DFT results

| Formula | Symmetry | Theory | ΔHf [eV atom⁻¹] | expt. |
|---|---|---|---|---|
| Li2In2GeS6 | Cc | MS2 | -0.84 | - |
| EuIn2As2 | P63/mmc | r2SCAN+rVV10 | -0.80 | - |
| delafossite CoPdO2 | - | HSE06 | -1.04 | - |
| TaPt3 | P21/m | PBE+D3 | -0.73 | - |
| zircon-type ScPO4 | I41/amd | PBEsol | -3.00 | - |
| rock-salt PrAs | - | r2SCAN0 | -1.94 | formation enthalpy = -73.4 kcal/mol (NaCl structure) |
| pyrochlore Y2Ti2O7 | - | vdW-DF2 | -3.70 | formation enthalpy = -3870 kJ/mol (powder, 298.15 K, oxide melt solution calorimetry) |
| LuNi2B2C | I4/mmm | r2SCAN | -0.55 | - |
| RbInS2 | C2/c | optB86b-vdW | -1.02 | - |
| PbCu2O2 | C2/c | LDA | -0.83 | - |
| gamma′-Fe4N | Pm-3m | B3LYP | -0.06 | formation enthalpy = -10.89 kJ/mol (powder, 298 K, literature value from thermochemical tables) |
| zinc-blende ZnSe | - | r2SCAN+D4 | -0.84 | formation enthalpy = -163.2 kJ/mol (zincblende, 300 K) |
| CrP4 | C2/c | PBE | -0.32 | - |
| B2 CoAl | - | vdW-DF2 | -0.59 | formation enthalpy = -26.4 kcal/mol (298 K) |
| VAu2 | Cmcm | optB86b-vdW | -0.04 | - |
| full-Heusler Ni2ZrSn | - | vdW-DF-cx | -0.55 | - |
| orthorhombic LaScO3 | Pnma | optB88-vdW | -3.85 | - |
| SrMn2As2 | P-3m1 | PBEsol | -0.48 | - |
| chalcanthite (CuSO4·5H2O) | - | LAK | -1.16 | formation enthalpy = -2279.6 kJ/mol for CuSO4(H2O)5 (chalcanthite, 298.15 K) |
| alpha-CoI2 | P-3m1 | PBE+U | -0.22 | formation enthalpy = -88.7 kJ/mol (298 K) |
| MnPd | Pm-3m | BEEF-vdW, with its ensemble's spread | -0.38 | - |
| La4Cu6MnS10 | P-1 | rVV10 | -1.24 | - |
| SrIn2As2 | P63/mmc | r2SCAN+D4 | -0.80 | - |
| antifluorite Rb2O | - | HSE06 | -0.85 | formation enthalpy = -78.9 kcal/mol (marked doubtful in source) |
| CeRhIn5 | P4/mmm | r2SCAN0 | -0.75 | - |
| monazite LaPO4 | - | PBEsol | -3.12 | formation enthalpy = -1912.5 kJ/mol (monoclinic, 298 K) |
| alpha-VIr | Cmmm | SCAN | -0.72 | - |
| orthorhombic BaI2 | - | BLYP | -1.87 | formation enthalpy = -602 kJ/mol, or -2.08 eV/atom (298 K) |
| Li2In2SiS6 | Cc | r2SCAN0 | -1.11 | - |
| cubic Laves phase HfV2 | - | revPBE+D3 | 0.10 | - |
| tetragonal BaO2 | - | r2SCAN | -2.09 | formation enthalpy = -634.2 kJ/mol (298 K, Kubaschewski thermochemical tables) |
| SnNb2O6 | C2/c | r2SCAN+rVV10 | -2.64 | - |